Simulation summary

PBE+D3(BJ) predicts that HfTi₄Se₁₀ (P3̄m1) (+2.4% biaxial strain in the (0001) plane, other dimensions held) has a density of states within about 0.4 eV of the Fermi level of 0.294 states/eV per atom, an energy relative to the unstrained cell of 9.883 meV/atom and a mean in-plane stress, positive in tension of 3.118 GPa.
PBE predicts that SnSi3Ge4 (R3m) (-2.25% biaxial strain in the (0001) plane, other dimensions held) has a mean distance to the nearest neighbour of 2.422 Å, a shortest distance from Sn to its first shell of neighbours of 2.546 Å and a longest distance from Sn to its first shell of neighbours of 2.650 Å.
PBEsol predicts that Au₄Ag₅Sn₃ (P3m1) (on the lattice of Ni4Ag5Sn3) has a mean distance to the nearest neighbour of 2.703 Å and a mean distance from the Au site to its first shell of neighbours of 2.859 Å.
PBEsol predicts that Hf2ZrTiO8 (C222) (+0.8% uniaxial strain along [001]) has a volume of 13.2 Å³ per atom.
PBEsol predicts that TiMnSi₂ (P2₁) (+1% uniaxial strain along [001]) has a volume of 12.9 Å³ per atom.
PET-OMAD-S+D3(BJ) (machine-learned potential) gives ZrRuN2 (R-3m) (-1% biaxial strain in the (0001) plane) (remark: without LO-TO splitting) a highest zone-center phonon of 633 cm⁻¹.
PBE predicts that yttrium oxyorthogermanate (C2/c) has a shortest distance from Ge to its first shell of neighbours of 1.760 Å and a longest distance from Ge to its first shell of neighbours of 1.792 Å.
PBEsol gives rocksalt indium nitride (Fm3̄m) (on the lattice of ScN) a bulk modulus of 305 GPa. When unstrained InN (Fm-3m) is measured, the bulk modulus is 170 GPa.
PBE gives lutetium tantalate (P4̄m2) (at 6 GPa) a volume of 11.0 Å³ per atom. Experiment gives LuTaO4 (P2/c) at ambient pressure a volume of 11.92 Å³/atom (diffraction).
PBE gives PdCo₅ (P6̄m2) (-2.4% biaxial strain in the (11-20) plane) a magnetic moment of 1.43 μB per atom.
r2SCAN gives Sr₂HfSnO₆ (C2/m) a lattice constant a of 9.943 Å, a lattice constant b of 5.752 Å, a lattice constant c of 5.779 Å, a density of 7.015 g/cm³, a mean distance to the nearest neighbour of 2.154 Å and a β of the conventional cell of 125.5 °.
HSE06@PBE predicts that Bi5SbSe2Te7 (P3m1) (+0.5% biaxial strain in the (0001) plane) has a calculated smallest direct gap of 0.325 eV.
MACE-MPA-0+D3(BJ) (machine-learned potential) gives ScGaAl₂O₆ (R3) (remark: without LO-TO splitting) a highest zone-center phonon of 694 cm⁻¹.
r2SCAN gives Ta2W3N5 (Cm) (+3% biaxial strain in the (010) plane) a lattice constant a of 12.96 Å, a lattice constant b of 2.845 Å, a lattice constant c of 5.961 Å, a density of 14.96 g/cm³, a mean distance to the nearest neighbour of 2.223 Å and a shortest distance from Ta to its first shell of neighbours of 2.231 Å.
r2SCAN gives BaPbF₄ (R3̄m) (on the lattice of SrPbF4) a calculated band gap of 4.89 eV.
PBE0 predicts that BaCaHf2O6 (I4mm) has a calculated band gap of 6.16 eV.
rSCAN gives Ge₃Hf₃N₈ (P6̄) a calculated band gap of 2.08 eV.
LDA predicts that beta-diniobium nitride (P3̄1m) (-3.6% biaxial strain in the (0001) plane, other dimensions held) has a mean distance to the nearest neighbour of 2.083 Å, a shortest distance from N to its first shell of neighbours of 2.081 Å and a longest distance from N to its first shell of neighbours of 2.090 Å.
PBE gives ZnFeO₂ (P4/mmm) a density of states at the Fermi level of 0.604 states/eV per atom, a mean Fermi velocity of 2.127 10⁵ m/s, a spin polarisation near the Fermi level of -96.12 % and a largest spin moment on one atom of 3.569 μB.
PBE gives RbAlSiO₄ (P6₃) an electron effective mass of 0.46 electron masses.
PBEsol gives hcp cobalt a volume of 10.3 Å³ per atom. In the lab, Co (P63/mmc) shows a volume of 11.07 Å³/atom (diffraction).
SevenNet-0 (machine-learned potential) predicts that W₃MoFe₈ (P3m1) (-2% biaxial strain in the (10-10) plane) has an energy relative to the unstrained cell of 12.80 meV/atom and a mean in-plane stress, positive in tension of -8.746 GPa.
PET-OMAD-S (machine-learned potential) gives Ga4Al2P5As (Pmm2) (-1% uniaxial strain along [010]) an energy relative to the unstrained cell of 0.744 meV/atom and a uniaxial stress, positive in tension of -1.159 GPa.
HSE06@PBE gives InGa₇Se₈ (P3m1) (-1.5% biaxial strain in the (0001) plane) a calculated band gap of 1.68 eV.
PBEsol predicts that Nb₄VN₅ (P6̄m2) (+2% biaxial strain in the (0001) plane) has a lattice constant a of 2.957 Å, a lattice constant c of 13.95 Å, a density of 7.742 g/cm³, a mean distance to the nearest neighbour of 2.195 Å, a shortest distance from Nb to its first shell of neighbours of 2.216 Å and a longest distance from Nb to its first shell of neighbours of 2.228 Å.
CHGNet 0.3.0 (machine-learned potential) gives Y₄Sc₂InGaN₈ (Cm) (-1.2% biaxial strain in the (001) plane) a volume of 13.1 Å³ per atom.
PBEsol gives CdHgZnSe3 (Imm2) a formation energy of -0.47 eV per atom.
PBE predicts that MoFeB2 (Pmc21) has a magnetic moment of 0.40 μB per atom.
PBEsol gives Pb₂HfZrO₆ (P4/mmm) a volume of 14.0 Å³ per atom.
PBE predicts that Cs₂CoS₂ (Ibam) has a volume of 32.5 Å³ per atom.
PBE gives Li₂MgNb₂O₇ (I4/mmm) a volume of 11.8 Å³ per atom.
LDA gives SnGeSe2 (Pmc21) a hole mass (harmonic mean over directions) of 0.300 m_e.